compound & space group & method & remark & highest zone-center phonon [cm-1] & measured \\
\hline
cubic Lu2Sn2O7 & Fd-3m & DFT-r2SCAN & without LO-TO splitting & 762 & - \\
Ca2ErTaO6 & Pc & DFT-r2SCAN & without LO-TO splitting & 757 & - \\
BaV(PO4)2 & C2/m & r2SCAN+U & without LO-TO splitting & 1168 & - \\
trigonal Pb2Al6SnSi6O24 & P-3 & DFT-r2SCAN & without LO-TO splitting & 1168 & - \\
orthorhombic RaHfN2 & Pna2_1 & DFT-r2SCAN & without LO-TO splitting & 838 & - \\
tetragonal NdThGeTaO8 & I-4 & DFT-r2SCAN & without LO-TO splitting & 836 & - \\
YBiO3 & R-3 & DFT-r2SCAN & without LO-TO splitting & 647 & - \\
Mg12Zn3TcTe16 & I-43m & r2SCAN+rVV10 & without LO-TO splitting & 275 & - \\
rhombohedral CeTh7O16 & R-3m & DFT-r2SCAN & without LO-TO splitting & 569 & - \\
monoclinic Sm2O2(CO3) & C2/c & DFT-r2SCAN & without LO-TO splitting & 1592 & - \\
MgNiO2 & P4/m & DFT-HSE06 & without LO-TO splitting & 566 & - \\
SrHf(BO3)2 & R-3 & DFT-HSE06 & without LO-TO splitting & 1273 & - \\
monoclinic LuHfTaO6 & P2_1/c & DFT-HSE06 & without LO-TO splitting & 837 & - \\
Ca2YGa3HfSi2O14 & C2 & DFT-HSE06 & without LO-TO splitting & 997 & - \\
Ca2ScTaO6 & R3 & DFT-r2SCAN & without LO-TO splitting & 820 & - \\
monoclinic LiInHfZrS6 & C2/c & r2SCAN+rVV10 & without LO-TO splitting & 410 & - \\
behierite (TaBO4) & - & DFT-HSE06 & without LO-TO splitting & 1014 & - \\
rhombohedral Ra3Mo2O9 & R-3m & r2SCAN+U & without LO-TO splitting & 837 & - \\
monoclinic Tl2WO4 & C2 & DFT-r2SCAN & without LO-TO splitting & 931 & - \\
Bi2Al4O9 & Pbam & DFT-r2SCAN & without LO-TO splitting & 927 & highest zone-centre phonon 922 cm⁻¹ (powder, FTIR absorption peak) \\
Li15MnO7N & Pm & DFT-r2SCAN & without LO-TO splitting & 697 & - \\
H-type La2Si2O7 & P-1 & DFT-HSE06 & without LO-TO splitting & 1039 & - \\
triclinic LaSc(BO3)2 & P-1 & DFT-r2SCAN & without LO-TO splitting & 1359 & - \\
triclinic Cr2Ti2O7 & P-1 & r2SCAN+U & without LO-TO splitting & 805 & - \\
orthorhombic Y2Zr2O7 & Ama2 & DFT-HSE06 & without LO-TO splitting & 804 & - \\
orthorhombic CdAl2O4 & Pnma & DFT-r2SCAN & without LO-TO splitting & 769 & - \\
orthorhombic PbAl2O4 & Cmcm & DFT-r2SCAN & without LO-TO splitting & 940 & - \\